{"compound": "In2Mg2SeS4", "space_group": "P-3m1", "system": "temperature: 300", "method": "HSE06+D3", "BTE-predicted c-direction phonon thermal conductivity κph at 300 K in HSE06 [W/m·K]": 2.20}
{"compound": "stannite CuZn2GaSe4", "space_group": "I-42m", "system": "temperature: 300, grain: 1", "method": "HSE06", "BTE-predicted c-direction phonon thermal conductivity κph at 300 K in HSE06 [W/m·K]": 9.26}
{"compound": "AgCuHgSiS4", "space_group": "I-4", "system": "temperature: 300", "method": "HSE06", "BTE-predicted c-direction phonon thermal conductivity κph at 300 K in HSE06 [W/m·K]": 0.79}
{"compound": "chalcopyrite Ga0.5Al0.5As", "system": "temperature: 300, grain: 20", "method": "HSE06", "BTE-predicted c-direction phonon thermal conductivity κph at 300 K in HSE06 [W/m·K]": 39.15, "measured": "Ga0.5Al0.5As (alloy, F-43m): thermal conductivity = 11 W/(m K) (alloy)"}
{"compound": "ordered CuIn0.5Al0.5S2", "space_group": "I-4", "system": "temperature: 300", "method": "HSE06", "BTE-predicted c-direction phonon thermal conductivity κph at 300 K in HSE06 [W/m·K]": 6.03}
{"compound": "Pt2CuSe4", "space_group": "P2/m", "system": "temperature: 300", "method": "HSE06", "BTE-predicted c-direction phonon thermal conductivity κph at 300 K in HSE06 [W/m·K]": 5.33}
{"compound": "PdK2C2", "space_group": "P-3m1", "system": "temperature: 300", "method": "HSE06", "BTE-predicted c-direction phonon thermal conductivity κph at 300 K in HSE06 [W/m·K]": 13.29}
{"compound": "AlZnON", "space_group": "P3m1", "system": "temperature: 300", "method": "HSE06", "BTE-predicted c-direction phonon thermal conductivity κph at 300 K in HSE06 [W/m·K]": 47.21}
{"compound": "chalcopyrite SnMgAs2", "space_group": "I-42d", "system": "temperature: 300", "method": "HSE06", "BTE-predicted c-direction phonon thermal conductivity κph at 300 K in HSE06 [W/m·K]": 14.54}
{"compound": "boron trioxide-I", "system": "temperature: 300", "method": "HSE06", "BTE-predicted c-direction phonon thermal conductivity κph at 300 K in HSE06 [W/m·K]": 3.55, "measured": "B2O3 (amorphous): thermal conductivity = 0.52 W/(m K) (298 K, hot-wire)"}
{"compound": "chalcopyrite CuGaTe2", "space_group": "I-42d", "system": "temperature: 300", "method": "HSE06", "BTE-predicted c-direction phonon thermal conductivity κph at 300 K in HSE06 [W/m·K]": 10.28, "measured": "thermal conductivity = 6.7 W/(m K) (300 K, less the electrons' part, lattice part)"}
{"compound": "SnGe2O6", "space_group": "C2/c", "system": "temperature: 300", "method": "HSE06", "BTE-predicted c-direction phonon thermal conductivity κph at 300 K in HSE06 [W/m·K]": 5.02}
{"compound": "SrAs2O6", "space_group": "P-31m", "system": "temperature: 300", "method": "HSE06", "BTE-predicted c-direction phonon thermal conductivity κph at 300 K in HSE06 [W/m·K]": 6.68}
{"compound": "tetradymite-type Bi2Te2Se", "space_group": "R-3m", "system": "temperature: 300", "method": "HSE06+D3", "BTE-predicted c-direction phonon thermal conductivity κph at 300 K in HSE06 [W/m·K]": 1.43, "measured": "thermal conductivity = 0.013 W/(cm K), or 1.3 W/(m K) (300 K, lattice part, n-type)"}
{"compound": "ordered Mg0.25Hg0.25Zn0.5S", "space_group": "I-4", "system": "temperature: 300", "method": "HSE06", "BTE-predicted c-direction phonon thermal conductivity κph at 300 K in HSE06 [W/m·K]": 3.93}
{"compound": "Y6Ca2BaO12", "space_group": "P-6", "system": "temperature: 300", "method": "HSE06", "BTE-predicted c-direction phonon thermal conductivity κph at 300 K in HSE06 [W/m·K]": 5.01}
{"compound": "ScVO4", "space_group": "Cmcm", "system": "temperature: 300, grain: 20", "method": "HSE06", "BTE-predicted c-direction phonon thermal conductivity κph at 300 K in HSE06 [W/m·K]": 10.30}
{"compound": "BaTe2O6", "space_group": "Cmcm", "system": "temperature: 300", "method": "HSE06", "BTE-predicted c-direction phonon thermal conductivity κph at 300 K in HSE06 [W/m·K]": 1.87}
{"compound": "spinel zinc gallate", "space_group": "Fd-3m", "system": "temperature: 300, grain: 20", "method": "HSE06", "BTE-predicted c-direction phonon thermal conductivity κph at 300 K in HSE06 [W/m·K]": 23.34, "measured": "thermal conductivity = 22.1 W/(m K) (spinel, single crystal, 298 K)"}
{"compound": "SrLu2O4 (strontium lutetium oxide)", "space_group": "Cmcm", "system": "temperature: 300", "method": "HSE06", "BTE-predicted c-direction phonon thermal conductivity κph at 300 K in HSE06 [W/m·K]": 5.91}
{"compound": "MoTbO4F", "space_group": "P2_1/c", "system": "temperature: 300", "method": "HSE06", "BTE-predicted c-direction phonon thermal conductivity κph at 300 K in HSE06 [W/m·K]": 2.61}
{"compound": "Li2GeO3 (lithium metagermanate)", "space_group": "Cmc2_1", "system": "temperature: 300", "method": "HSE06", "BTE-predicted c-direction phonon thermal conductivity κph at 300 K in HSE06 [W/m·K]": 14.32}
{"compound": "ScAsO3", "space_group": "Pnma", "system": "temperature: 300", "method": "HSE06", "BTE-predicted c-direction phonon thermal conductivity κph at 300 K in HSE06 [W/m·K]": 5.63}
{"compound": "ilmenite-type zinc metagermanate", "space_group": "R-3", "system": "temperature: 300", "method": "HSE06", "BTE-predicted c-direction phonon thermal conductivity κph at 300 K in HSE06 [W/m·K]": 6.43}